Calculated properties

Formula  Symmetry  System  Theory  Remark  Result  observed
Fe2Co  P-3m1  +2.4% biaxial strain in the (0001) plane  r2SCAN  -  total magnetic moment per atom 2.5 μB per atom  -
Mn₂Fe₃GaS₈ (manganese iron gallium sulfide)  R3̄m, no. 166  -  HSE06  doubtful  calculated band gap Eg 1.1 eV  -
C₂H₁₀BN  P2₁/c, no. 14  pressure: 1.5 GPa  r²SCAN+rVV10  doubtful  directional harmonic mean hole mass ⟨1/mh*⟩⁻¹ 2.710 m_0  -
Ag3Mn3VS8  R-3m  -0.75% biaxial strain in the (0001) plane  HSE06  -  maximum site-projected spin moment 3.924 μ_B  -
antiperovskite Li₃SeH  -  -  SG4  -  calculated minimum direct band gap 3.978 eV  -
Pd-Ni compound Pd₅Ni₄  Immm, no. 71  collinear AFM, moments changing sign from one (100) plane to the next  r2SCAN  -  density of states N(E) averaged over approximately EF ± 0.4 eV 0.919 states/eV per atom; maximum site-projected spin moment 0.994 μ_B; ΔE relative to the ferromagnetic (FM) start 44.48 meV per Ni atom  -
BaCrV2O8  P-3m1  on the lattice of BaMoV2O8  BLYP  -  total magnetic moment per atom 0.2 μB per atom  -
V₄HfSiN₂  P6̄m2, no. 187  -  LDA  -  volume 12 Å^3/atom  -
Li₂MnSiSe₄  I4̄2m, no. 121  -  PBEsol+DMFT  -  largest long-lived d-shell local moment in the paramagnetic state 4.788 μ_B; largest instantaneous d-electron local moment 4.810 μ_B  -
silicon(IV) oxide  P6₃22, no. 182  -1.6% strain applied along the [0001] axis  PET-OMat-S (machine-learned potential)  -  volume 16 Å^3/atom  unstrained SiO2 (P3121): volume = 12.58 Å³/atom (diffraction)
GaAl₂As₃ (gallium aluminum arsenide)  P3m1, no. 156  +3.6% biaxial strain in (0001), no Poisson relaxation  HSE06  -  calculated band gap Eg 1.4 eV  -
silicon tetrahydride  I4̄3m, no. 217  -  HSE06+D3  doubtful: two programs disagree under rev-vdW-DF2  lattice parameter along the a axis 5.211 Å  -
Li₂SOH₂  P1, no. 1  ordered, space group P1, 58% unlike pairs  r2SCAN  -  directional harmonic mean hole mass ⟨1/mh*⟩⁻¹ 1.115 m_0; ΔE vs. Pmn21 order 24.17 meV/atom  -
Ca₂Ti₂SnO₈ (calcium titanium tin oxide)  C2/m, no. 12  -3% strain applied along the [001] axis  HSE06  -  volume 13 Å^3/atom  -
Ga₅N₂PSb₂  R3m, no. 160  -  r2SCAN  -  density of states N(E) averaged over approximately EF ± 0.2 eV 0.131 states/eV per atom  -
V₄AlB₅ (vanadium aluminum boride)  Amm2, no. 38  pressure: 4.5 GPa  PBEsol  -  volume 9 Å^3/atom  -